First-principles data

Cd₂S₄SeZn₃ in R3m
functional: Stillinger-Weber (force field)
bulk modulus: 80 GPa

ScNbO4 in Pmn21
functional: MACE-MPA-0 (machine-learned potential)
bulk modulus: 103 GPa

ScBi2GaO6 in R-3
functional: PBEsol
bulk modulus: 115 GPa

InSc2N3 in P-3m1, on the lattice of YSc2N3
functional: PBE
bulk modulus: 151 GPa

MgGeO3 in R32
functional: MACE-MPA-0 (machine-learned potential)
bulk modulus: 165 GPa
expt.: MgGeO3 (ilmenite, R-3): bulk modulus = 195 GPa (diamond-anvil powder XRD)

α-Al, relaxed from fcc
functional: LDA
bulk modulus: 85 GPa
expt.: bulk modulus = 72 GPa (approximate value)

KMgBO3 in P63/mmc
functional: PBEsol
bulk modulus: 108 GPa

ZnO in Fm-3m, on the lattice of NiO
functional: rigid-ion Morse (force field)
bulk modulus: 175 GPa
expt.: unstrained ZnO (Fm-3m): bulk modulus = 191 GPa (powder, 300 K, X-ray P-V-T Birch-Murnaghan fit)

PtZr in Pm-3m
functional: PBEsol
bulk modulus: 185 GPa

CGe₃PbSi₃ in R3m
functional: PET-OMat-S (machine-learned potential)
bulk modulus: 73 GPa

δ′-NNb in P6₃/mmc
functional: PBE
bulk modulus: 316 GPa
expt.: NNb (hexagonal epsilon, P63/mmc): bulk modulus = 373 GPa (ceramic, 300 K, ultrasonic measurements)

Cd₃HgS₃Se in P3m1
functional: MACE-MPA-0 (machine-learned potential)
bulk modulus: 47 GPa